Compound  Symmetry  System  experiment  Method  Remark  Result
Mn7Pd9  I4/mmm  -  -  r²SCAN  -  calculated density 9.43 g/cm^3; energy relative to the most stable decomposition products -9 meV per atom; E_coh 4.24 eV/atom; density of states at the Fermi energy 0.25 per eV per atom
Al3VO7  R3m  -  -  r²SCAN  -  heat of formation -3.00 eV/atom
Y2NiSiO6  Pna2_1  -  -  r²SCAN+U  -  magnetic moment 0.00 μB per atom
NbPTe3Se  C2/c  -  -  r²SCAN+rVV10  -  calculated density 6.21 g/cm^3; energy relative to the most stable decomposition products 102 meV per atom; E_coh 3.77 eV/atom; density of states at the Fermi energy 0.40 per eV per atom
MoCo3Ni3  P2_1/m  -  -  r²SCAN  -  average volume per atom 11.2 A^3/atom
Sc2FeRh  Fm-3m  (3 1 1)-oriented surface  -  r²SCAN  -  vacuum work function 3.20 eV
Na5V3F14  P4/mnc  -  -  r²SCAN+U  -  heat of formation -3.14 eV/atom
CoBeB  Pna2_1  -  -  r²SCAN  -  G 107 GPa; elastic modulus (E) 280 GPa
Li8PtS6  R-3  -  -  r²SCAN  -  calculated band gap E_g 1.64 eV
CoWO3(SeO4)  P-1  -  -  r²SCAN+U+rVV10  -  heat of formation -1.36 eV/atom
LiCuO2  R-3m  -  -  G0W0@HSE06  -  minimum spin-conserving direct band gap (HSE06+G0W0) 3.21 eV; exchange splitting of the conduction band minimum from G0W0 on top of HSE06 0.00 eV; QP energy gap E_g from HSE06-based G0W0 3.01 eV; energy separation between spin-up and spin-down valence band maxima from one-shot GW on HSE06 0.00 eV
Y4Co19Ir  Cmmm  -  -  r²SCAN  -  average volume per atom 14.0 A^3/atom
Cu2AgP2  R-3m  -  -  r²SCAN+rVV10  -  heat of formation 0.09 eV/atom
TaNb4Fe4P4  I4/m  (120) surface  -  r²SCAN  -  surface energy 2.39 J/m2
Bi  R-3c  spin-paired calculation  Bi (R-3m): volume = 34.99 Å³/atom (4 K, diffraction)  r²SCAN+rVV10  -  average volume per atom 32.2 A^3/atom
LiNbO3-type FeScO3  R3c  -  -  r²SCAN  -  magnetic moment 0.00 μB per atom
ZnGeN2  P3m1  -  -  r²SCAN  -  heat of formation -0.12 eV/atom
K3Mn5Al2TiO16  P1  -  -  r²SCAN+rVV10  the magnetic order is undecided  magnetic moment 0.30 μB per atom
LaRhH3  Pm-3m  -  -  the RPA on a reaction (on r²SCAN's orbitals)  -  ΔE_RPA for H2 evolution 0.41 eV per molecule
Co4Sn5  Pnma  -  -  r²SCAN  -  calculated density 8.58 g/cm^3; energy relative to the most stable decomposition products 72 meV per atom; E_coh 3.84 eV/atom; density of states at the Fermi energy 0.38 per eV per atom
Mn2Au3Si  P4/nmm  -  -  r²SCAN  the magnetic order is undecided  magnetic moment 0.00 μB per atom
Cu5InO4  P2_1/c  -  -  r²SCAN+rVV10  -  magnetic moment 0.00 μB per atom
FePtGa  P63/mmc  -  -  r²SCAN  -  average volume per atom 14.3 A^3/atom
Mn3RuIr2Si3  Amm2  -  -  r²SCAN  -  heat of formation -0.63 eV/atom